DFT-LDA predicts that hexagonal Ag7AuIn4 (P-6m2, No. 187) (under 8 GPa) has a density of states within about 0.4 eV of the Fermi energy of 0.222 states/eV per atom.
DFT (PBEsol) predicts that calcite-type strontium carbonate (uniaxial [1-100] strain of +3%) has a cell volume per atom of 14.3 A^3/atom. As measured, unstrained SrCO3 (Pnma) has a volume of 12.76 Å³/atom (diffraction).